Task: estimate the HSE06 result for O3-potassium chromite.
Answer: HSE06 birefringence at 193 nm 0.397 and 193 nm refractive index calculated with the HSE06 hybrid functional 2.50

Q: What does HSE06 give for β-silicon nitride?
A: The calculated smallest direct band-gap energy E_g,dir is 6.00 eV.
Experimentally, Si3N4 (Fd-3m) has a band gap of 5.05 eV.